CuAu-ordered CuInS₂ (P4̄m2) / DFT-HSE06 / calculated widest gap near the Fermi level: 1.204 eV / calculated gap between filled and empty levels: 1.204 eV [measured: CuInS2 (I-42d): band gap = 1.53 eV (bulk)]
BeHg3S4 (Cm), neutral Hg vacancy (site 2 of 3), 32-atom cell / DFT-PBEsol / calculated widest gap near the Fermi level: 0.502 eV / calculated gap between filled and empty levels: 0.000 eV
tetragonal MgS₂Zn (P4̄m2), substitutional Cu impurity at the Mg site (Cu_Mg), 1 in 8 / DFT (LDA) / calculated widest gap near the Fermi level: 1.828 eV / calculated gap between filled and empty levels: 0.000 eV
cubic AlCl₆Fr₂Na (Fm3̄m), substitutional Ca impurity at the Na site (Ca_Na), 1 in 4 / DFT-PBEsol / calculated widest gap near the Fermi level: 3.830 eV / calculated gap between filled and empty levels: 0.000 eV
wurtzite-stannite CdCu₂Se₄Si, substitutional Na impurity at the Cd site (Na_Cd), 1 in 4 / DFT-PBEsol / calculated widest gap near the Fermi level: 0.607 eV / calculated gap between filled and empty levels: 0.000 eV
reidite (ZrSiO4) (I41/a), Cu substituting for Zr, 1 in 8 / DFT-HSE06 / calculated widest gap near the Fermi level: 3.744 eV / calculated gap between filled and empty levels: 0.133 eV / net spin moment of the cell: 3 μB / largest spin moment on one atom: 1.000 μB [measured: undoped ZrSiO4 (amorphous): band gap = 6.0 eV]
tetragonal AgIn₅S₄Se₄ (P4̄2m) / AM05 / calculated widest gap near the Fermi level: 0.306 eV / calculated gap between filled and empty levels: 0.306 eV
BeOsSi (I4mm), In substituting for Si, 1 in 9 / DFT-HSE06 / calculated widest gap near the Fermi level: 0.992 eV / calculated gap between filled and empty levels: 0.000 eV
monoclinic GaIn₇Se₆Te₂ (Pm), substitutional Br impurity at the Se site (Br_Se) (site 6 of 6), 1 in 12 / HSE06+D3(BJ) / calculated widest gap near the Fermi level: 0.667 eV / calculated gap between filled and empty levels: 0.000 eV
Mg2GeO4 (I41/amd), Ti substituting for Ge, 1 in 4 / r²SCAN0 / calculated widest gap near the Fermi level: 6.785 eV / calculated gap between filled and empty levels: 6.785 eV [measured: Mg2GeO4 (spinel, Fd-3m): optical gap = 5.1 eV (film, spectroscopic ellipsometry)]
CdHg6Te7 (R3m), neutral Te vacancy (site 2 of 7), 42-atom cell / LC-ωPBE / calculated widest gap near the Fermi level: 4.388 eV / calculated gap between filled and empty levels: 4.388 eV
Li8N2Te (I41md), Bi substituting for Te, 1 in 4 / DFT-HSE06 / calculated widest gap near the Fermi level: 2.704 eV / calculated gap between filled and empty levels: 0.000 eV / largest spin moment on one atom: 0.210 μB
monoclinic Ca₂LaNbO₆ (Pc), substitutional Hf impurity at the Nb site (Hf_Nb), 1 in 4 / DFT-HSE06 (remark: doubtful: the cell isn't fully relaxed) / calculated widest gap near the Fermi level: 3.763 eV / calculated gap between filled and empty levels: 1.488 eV / net spin moment of the cell: 1 μB / largest spin moment on one atom: 0.745 μB
beta-MgMoO₄ (C2/m), substitutional Ta impurity at the Mg site (Ta_Mg) (site 2 of 2), 1 in 4 / DD-r²SCANH (remark: doubtful) / calculated widest gap near the Fermi level: 3.126 eV [measured: undoped MgMoO4 (C2/m): band gap = 4.97 eV (single crystal, optical absorption edge)]
tetragonal BaBrH₅O₃ (P4/nmm) / DD-RSH-CAM / calculated widest gap near the Fermi level: 8.071 eV / calculated gap between filled and empty levels: 8.071 eV
rhombohedral Cd₂Mg₂Se₃Te (R3m) / DD-RSH-CAM / calculated widest gap near the Fermi level: 1.867 eV / calculated gap between filled and empty levels: 1.867 eV